Simulation summary

crystal & space group & case & functional & remark & result & experimental value \\
\hline
4H-silicon carbide & P6₃mc & relaxed from P63mc & optB86b-vdW & - & calculated bandgap 2.26 eV & band gap = 3.26 eV (4H polytype) \\
Ba₂Si₃Ge & C222 & - & DFT (PBE) & doubtful: it includes the strain energy of another functional's geometry & energy relative to the ordered Imm2 structure -2.196 meV atom⁻¹ & - \\
lithium bromide & P6₃mc & lattice fixed to that of LiCl & PBE0@PBE & - & calculated bandgap 7.43 eV & unstrained LiBr (Fm-3m): band gap = 7.9 eV \\
AgLi7O4 & R-3m & - & MACE-MPA-0 (machine-learned potential) & - & atomic volume 13.5 A^3/atom & - \\
RuNiCl₆ & - & 2D sheet, -1% equibiaxial in-plane strain & DFT (PBEsol) & - & E_vac − E_CBM 5.82 eV & - \\
WMoSi4 & Cmmm & +3% biaxial strain in the (100) plane, other dimensions held & DFT-LDA & - & min. optical phonon freq. at Γ (imag. as negative) 163.4 1/cm & - \\
BaPbTiO₄ & I4mm & - & DFT (PBEsol) & - & atomic volume 14.6 A^3/atom & - \\
Sn2SiGeO8 & Pmmm & +1% biaxial strain in the (001) plane & HSE06@PBE & - & calculated lowest direct bandgap 2.723 eV & - \\
HgGaS₂ & P6̄m2 & - & DFT-LDA & - & formation energy per atom -0.25 eV/atom & - \\
Mg₄ZnO₅ & I4/m & (001) in-plane biaxial strain of -1% & PET-OMAD-S (machine-learned potential) & - & atomic volume 9.3 A^3/atom & - \\
Ta₂NS & Amm2 & - & DFT (PBEsol) & - & d_max from N to its first coordination shell 2.291 Å & - \\
BiSbTe3 & Cm & - & PBE+D3(BJ) & - & atomic volume 32.5 A^3/atom & - \\
Cd₃HgS₄ & P4̄3m & - & HSE06@PBE & - & calculated bandgap 1.60 eV & - \\
gray antimony (Sb) & - & uniaxial [112̄0] strain of +1% & DFT (PBEsol) & doubtful & DOS near EF (about ±0.2 eV) 0.085 states/eV per atom & - \\
Pb5S4Se & I4/mmm & - & DFT-LDA & - & lattice parameter along the a axis 4.168 Å; unit-cell parameter c 29.45 Å; calculated density 8.068 g/cm³; average nearest-neighbor distance ⟨dNN⟩ 2.921 Å; distance from lead to the closest atom in its first coordination shell 2.904 Å; d_max from Pb to its first coordination shell 3.011 Å & - \\
InAl₃N₄ & P3m1 & - & PET-OMat-S (machine-learned potential) & - & atomic volume 11.9 A^3/atom & - \\
MoN & P63/mmc & - & PBE+rVV10L & - & DOS near EF (about ±0.2 eV) 0.390 states/eV per atom & - \\
V₂Si₃Ge & Amm2 & lattice fixed to that of W₂Si₃Ge & DFT (PBEsol) & - & calculated bandgap 0.00 eV & - \\
AlCu & Fd3̄m & - & DFT (PBE) & - & atomic volume 13.8 A^3/atom & AlCu (C2/m): volume = 14.03 Å³/atom (diffraction) \\
YSn₃ & Fm3̄m & - & rev-vdW-DF2 & - & DOS near EF (about ±0.2 eV) 0.741 states/eV per atom; Fermi-surface average of vF 6.093 10⁵ m/s & - \\
WMo2N3 & P63/mmc & at 5 GPa & DFT (PBEsol) & - & calculated bandgap 0.00 eV & - \\
AlGa₅P₆ & Cm & (100) in-plane biaxial strain of +2% & DFT (PBE) & - & d_max from P to its first coordination shell 2.419 Å; lattice strain Δd/d0 of the (100) planes -0.818 % & - \\
BaSrZr2O6 & P4/mmm & P4/mmm order with 67% unlike pairs & DFT (PBE) & doubtful: the cells may differ in a second way, such as a distortion that only some of them made, so their differences needn't come from the stated change & calculated bandgap 3.20 eV & - \\
ScGa₂AlN₄ & P4mm & - & MACE-MPA-0 (machine-learned potential) & - & min. optical phonon freq. at Γ (imag. as negative) -120.6 1/cm & - \\